Calculated properties

ordered Mo0.5W0.5Ge (P2_1); PBEsol; V/N 15 A^3/atom
ZrWMo2N4 (P2/m); r2SCAN; V/N 11 A^3/atom
ordered Sn1.5Si3.5C (P3m1); PBE; N(E) within ~0.4 eV of EF 0.214 states/eV per atom
KLaCo2O6 (P4/mmm); MACE-MPA-0 (machine-learned potential); V/N 12 A^3/atom
ordered Al0.5In0.5N (R-3m); rev-vdW-DF2 (remark: doubtful); harmonic mean of the directional hole effective masses 0.644 m0
rhombohedral Sb; LDA; V/N 29 A^3/atom; vs observed: volume 30.20 Å³/atom (diffraction)
InB2N2Sb (Cm); mBJ; calculated direct band gap 0.450 eV
PdSiAs (F-43m); PBEsol; E_f -0.2 eV atom⁻¹
HfZrSi2O8 (I-4m2), under uniaxial strain of -1.2% in the [100] direction; PBE (remark: doubtful); me* 2.00 m0
TiGeSi (Fdd2), at 1.5 GPa; r2SCAN; calculated energy band gap 0.0 eV
SiO2 (P6222), at 2.5 GPa; HSE06; calculated energy band gap 7.3 eV; vs observed: SiO2 (amorphous, fused silica) at ambient pressure: band gap 9.0 eV (298 K)
Pb2GeSiO8 (P3); SevenNet-l3i5 (machine-learned potential); V/N 22 A^3/atom
HfZr2S6, sheet, in-plane uniaxial ε = +0.75%, ⊥ shortest lattice translation; PBEsol; electron affinity 5.3 eV
ScZnInC2 (P-4m2); PBEsol; V/N 15 A^3/atom
SnCSi2O8 (P3m1), at 3 GPa; PBEsol; volume change -2.052 %
Ca2LaGeP (P4mm); PBEsol+D3(BJ); V/N 30 A^3/atom
zinc-blende CdS (F-43m), [001], [110] shear strain component = +4.5%; PW91; strain energy Es 4.266 meV per atom; τ_shear 1.171 GPa
MgZn6O7 (Cm); PBE; a-axis length 10.84 Å; unit-cell parameter b 3.276 Å; cell parameter along the c axis 9.791 Å; density 5.073 g/cc; average nearest-neighbor distance ⟨dNN⟩ 1.997 Å; β (conventional cell) 95.68 deg
SrCaGa2H2F8 (I4/mmm), -1% biaxial strain in the (100) plane; PET-OMat-S (machine-learned potential); V/N 14 A^3/atom
Ta5AlC6 (Pmmm); PET-MAD-S 1.6 (machine-learned potential) (remark: without LO-TO splitting); ω_max(Γ) 695 cm^-1
ordered Sn0.5Si0.5O2 (Cmmm), [010], [100] shear strain component = +4.5%; PBEsol; harmonic mean of the directional hole effective masses 1.517 m0; strain energy Es 3.909 meV per atom; τ_shear 2.820 GPa
cubic MgO2, +0.5% biaxial strain parallel to (110); PET-MAD-S 1.6 (machine-learned potential); V/N 10 A^3/atom
W3MoS2Se6 (P3m1), -0.8% biaxial strain in the (0001) plane; GLLB-SC; me* 0.71 m0
HfTi2CN2 (P3m1); r2SCAN; V/N 10 A^3/atom
Ga7N3As3Sb (R3m); LDA; V/N 18 A^3/atom
SnGeS2Se2, sheet, ε = +2% along the shortest lattice translation, zero transverse strain; r2SCAN; electron affinity 5.7 eV
Sb3N5 (Cmcm), -1.2% uniaxial strain along [001]; AM05; calculated direct band gap 0.251 eV
2H-SiC (P63mc); PET-OMat-S (machine-learned potential); elastic stiffness c44 152.7 GPa
WN (F-43m); PW91; E_f 0.1 eV atom⁻¹; vs observed: WN (phase not stated): formation enthalpy -24 kJ/mol
Sn2Zn2Se3Te (Pmmm); PET-OMat-S (machine-learned potential); E_f -0.3 eV atom⁻¹
NaFeAlF6 (Imma); PBE+U; a-axis length 6.938 Å; unit-cell parameter b 7.188 Å; cell parameter along the c axis 10.20 Å
SrAl2Te4 (I422), in the BaAl2Te4 lattice; rev-vdW-DF2 (remark: without LO-TO splitting); ω_max(Γ) 340 cm^-1